{"compound": "stannite CZGeSe", "system": "P-on-Se substitution, sublattice concentration 1/16", "method": "DFT-HSE06", "remark": "doubtful: the k-mesh, or the interpolation on it, may be too coarse", "substitutional energy [eV]": 1.32}
{"compound": "(11-20) Ni3PdGeSi surface", "space_group": "P3m1, No. 156", "system": "d_slab = 5.9 Å", "method": "DFT-HSE06", "average DOS within approximately ±0.2 eV of the Fermi level [states/eV per atom]": 0.463}
{"compound": "(100) Ti5Si surface", "space_group": "Cmmm, No. 65", "system": "d_slab = 7.8 Å", "method": "BEEF-vdW", "work function Φ [eV]": 4.01}
{"compound": "InNbTi2", "space_group": "Fm-3m, No. 225", "system": "Zr-on-Ti substitution, sublattice concentration 1/16", "method": "DFT-r2SCAN", "substitutional energy [eV]": 0.25}
{"compound": "ferric orthophosphate", "space_group": "P-1, No. 2", "measured": "FePO4 (Pnma): ordered moment = 4.15 μB (for Fe, at 2 K, by neutron diffraction, on a powder)", "method": "DFT-HSE06", "theoretical maximum bandgap in the neighbourhood of the Fermi energy [eV]": 4.116, "theoretical occupied-unoccupied gap [eV]": 4.116, "largest local spin magnetic moment μ_spin [μ_B]": 4.097}
{"compound": "zinc-blende magnesium selenide", "space_group": "F-43m, No. 216", "system": "Rh-on-Mg substitution, sublattice concentration 1/27", "method": "DFT-PBEsol", "a-axis lattice constant [Å]": 5.929, "average bond length at the dopant site (4 nearest neighbors) [Å]": 2.486, "relative change in volume per atom [%]": -0.426}
{"compound": "(010) W2Si surface", "space_group": "Fddd, No. 70", "system": "d_slab = 6.3 Å", "method": "DFT-HSE06", "remark": "doubtful: it includes the strain energy of another functional's geometry", "surface formation energy [J/m^2]": 2.87}
{"compound": "Y3Sb2Te", "space_group": "P-3m1, No. 164", "method": "BLYP", "theoretical band gap [eV]": 0.00}
{"compound": "Zn4AgBa2Ge3", "space_group": "P-4m2, No. 115", "system": "Mg-on-Ag substitution, sublattice concentration 1/4", "method": "DFT-r2SCAN", "average DOS within approximately ±0.4 eV of the Fermi level [states/eV per atom]": 0.313}
{"compound": "Sn2Cu2Mg2Sr", "space_group": "R-3m, No. 166", "system": "In-on-Mg substitution, sublattice concentration 1/8", "method": "DFT-HSE06", "remark": "doubtful: this method may have relaxed the cell to another structure than the given one", "average DOS within approximately ±0.4 eV of the Fermi level [states/eV per atom]": 0.195}
{"compound": "ScYSb2", "space_group": "P-3m1, No. 164", "system": "neutral Sc-site vacancy, supercell size: 36 atoms", "method": "DFT-r2SCAN", "average DOS within approximately ±0.4 eV of the Fermi level [states/eV per atom]": 0.304}
{"compound": "(100) Zn2Ag2La surface", "space_group": "I4/mmm, No. 139", "system": "d_slab = 4.3 Å", "method": "DFT-PBEsol", "work function Φ [eV]": 3.82}
{"compound": "phenacite-type trigermanium tetranitride", "system": "Sb-on-N substitution (site 2 of 2), sublattice concentration 1/16", "method": "DFT-r2SCAN", "a-axis lattice constant [Å]": 8.311, "unit-cell edge length c [Å]": 3.100, "average bond length at the dopant site (3 nearest neighbors) [Å]": 2.398, "relative change in volume per atom [%]": 7.131}
{"compound": "(100) Mo2Ta5 surface", "space_group": "I4/mmm, No. 139", "system": "d_slab = 8.1 Å", "method": "r²SCAN+SOC", "average DOS within approximately ±0.2 eV of the Fermi level [states/eV per atom]": 0.888}
{"compound": "(010) Nd2LiO3H surface", "space_group": "Immm, No. 71", "system": "d_slab = 3.6 Å", "method": "PET-OMat-S (machine-learned potential)", "surface formation energy [J/m^2]": 0.79}
{"compound": "(110) ordered TaW0.8Mo0.2 surface", "space_group": "P4/mmm, No. 123", "system": "d_slab = 9.1 Å", "method": "DFT-PBEsol", "surface formation energy [J/m^2]": 3.11}